Computed values

r²SCAN50 gives a $\mathrm{Cd_{Sc}}$ center in orthorhombic lanthanum scandium oxide [Pnma] (1 of 8 replaced) a theoretical widest gap in the density of states around E$_F$ of 5.179 eV, a theoretical gap between the highest occupied and lowest unoccupied levels of 3.140 eV, a cell spin magnetic moment of 1 μ_B and a largest local magnetic moment (spin contribution) of 0.266 μ_B. In experiments on undoped LaScO3 (Pnma), the band gap is 6.0 eV (onset of optical conductivity).

r²SCAN+rVV10 gives a neutral $\mathrm{V_{Cs}}$ center (9-fold site) in Cs$_2$Sr$_2$AsSb [P4mm] (simulation box of 24 atoms) (remark: doubtful: the moment doesn't fit the electron count, so bands are partly filled on this k-mesh) a theoretical widest gap in the density of states around E$_F$ of 1.593 eV and a theoretical gap between the highest occupied and lowest unoccupied levels of 0.000 eV.

GW (G₀W₀@HSE06) predicts that tellurium(IV) oxide [P2$_1$2$_1$2$_1$] has a theoretical widest gap in the density of states around E$_F$ of 4.887 eV and a theoretical gap between the highest occupied and lowest unoccupied levels of 4.887 eV. Experiment gives TeO2 (amorphous) an optical gap of 3.79 eV (bulk glass).

hybrid DFT (HSE06) gives a $\mathrm{As_{S}}$ center (site 4 of 4) in a sheet of WMo$_4$S$_4$Se$_6$ (As doping level: 12.5%) (remark: doubtful: a hybrid seldom loses a moment, so this one has probably kept a false state from its start) a theoretical widest gap in the density of states around E$_F$ of 1.796 eV, a theoretical gap between the highest occupied and lowest unoccupied levels of 0.000 eV, a cell spin magnetic moment of 0.003 μ_B and a largest local magnetic moment (spin contribution) of 0.000 μ_B.

optB88-vdW predicts that a $\mathrm{Se_{In}}$ center in thortveitite-type indium digermanate [C2/m] (1 of 6 replaced) (remark: doubtful: a missing or small moment may come from starting with too little spin, or none) has a theoretical widest gap in the density of states around E$_F$ of 2.340 eV and a theoretical gap between the highest occupied and lowest unoccupied levels of 0.000 eV. As measured, undoped In2Ge2O7 (C2/m) has a band gap of 4.43 eV.

hybrid DFT (HSE06) predicts that a neutral $\mathrm{V_{N}}$ center (site 1 of 4) in Mg$_2$SnSiN$_4$ [P2$_1$] (simulation box of 32 atoms) has a theoretical widest gap in the density of states around E$_F$ of 1.778 eV, a theoretical gap between the highest occupied and lowest unoccupied levels of 0.812 eV, a cell spin magnetic moment of 1 μ_B and a largest local magnetic moment (spin contribution) of 0.092 μ_B.

hybrid DFT (HSE06) predicts that a $\mathrm{Ge_{P}}$ center (site 2 of 2) in GaAl$_5$P$_3$Sb$_3$ [Pmm2] (1 of 6 replaced) has a theoretical widest gap in the density of states around E$_F$ of 0.618 eV and a theoretical gap between the highest occupied and lowest unoccupied levels of 0.000 eV.

HSEsol predicts that a neutral $\mathrm{Vac_{O}}$ center (site 1 of 5) in ZnTe$_2$V$_2$O$_{10}$ [P$\bar{1}$] (simulation box of 30 atoms) (remark: doubtful) has a theoretical widest gap in the density of states around E$_F$ of 2.019 eV.